DFT results

Task: estimate the r²SCAN+SOC result for Cd3HgSTe3 (#156).
Answer: mean atomic volume 33 A^3/atom

Q: What does r²SCAN+D4 give for ZnCdP4 (#7)?
A: The average high-frequency dielectric constant is 8.944 and the static refractive index n(0) averaged over directions is 2.991.

Q: What does DFT (r2SCAN) give for tetragonal KN3 (I4/mcm) (-2% uniaxial strain along [100])?
A: The theoretical VBM–CBM gap is 4.7 eV.

Q: What does DFT (r2SCAN) give for CaInO6I (#149) (remark: without LO-TO splitting)?
A: The top zone-centre optical mode is 699 cm⁻¹.

Task: estimate the MS2 result for ScLaCuGa (#216).
Answer: density of states within about 0.2 eV of the Fermi energy 0.907 states/eV per atom and mean Fermi speed 2.365 10⁵ m/s

Task: estimate the hybrid DFT (HSE06) result for Hf2ZnN (#166) (+2.4% biaxial strain parallel to (0001)).
Answer: density of states within about 0.2 eV of the Fermi energy 0.281 states/eV per atom, mean Fermi speed 6.269 10⁵ m/s, strain energy 16.92 meV atom⁻¹ and average of the two in-plane principal stresses (tension taken as positive) 7.403 GPa

Q: What does PET-OMat-S (machine-learned potential) give for Ti2NiAg (#225)?
A: The formation energy per atom is 0.0 eV per atom.

Q: What does DFT-PBEsol give for Sc2AlN3 (#71) (uniaxial ε_[001] = -1.5%, ε_⊥ = 0)?
A: The strain energy is 3.673 meV atom⁻¹ and the uniaxial stress (tension positive) is -7.403 GPa.

Task: estimate the DFT (r2SCAN) result for TaAu (#123).
Answer: room-temperature resistivity 12 μΩ·cm

Q: What does DFT (LDA) give for Ra2LuBiO6 (#225)?
A: The formation energy per atom is -2.8 eV per atom.

Task: estimate the PBEsol+SOC result for Sr2AgMg (Amm2).
Answer: density of states within about 0.2 eV of the Fermi energy 0.725 states/eV per atom

Q: What does DFT (r2SCAN) give for MgCu2GeTe4 (#121) (+4.5% biaxial strain parallel to (001))?
A: The strain energy is 20.08 meV atom⁻¹ and the average of the two in-plane principal stresses (tension taken as positive) is 2.419 GPa.

Q: What does DFT (r2SCAN) give for indium digermanate (#12) (lattice parameters set to Y2Ge2O7 values) (remark: without LO-TO splitting)?
A: The top zone-centre optical mode is 953 cm⁻¹.

Task: estimate the PBEsol+D3 result for RbAgH2Br4 (I222).
Answer: mean atomic volume 26 A^3/atom

Q: What does DFT (r2SCAN) give for MgLuScIn (#216) (lattice parameters set to MgLaScIn values)?
A: The density of states within about 0.2 eV of the Fermi energy is 0.783 states/eV per atom, the mean Fermi speed is 3.492 10⁵ m/s, the free-carrier plasma energy averaged over all directions is 3.343 eV and the mean ρ_0 × λ over crystal directions is 17.89 10⁻¹⁶ Ω m².

In the lab, Nb2O5 (C2/m) shows a volume of 14.64 Å³/atom (diffraction).
Q: What does DFT (r2SCAN) give for Nb2O5 (C2/m)?
A: The mean atomic volume is 17 A^3/atom.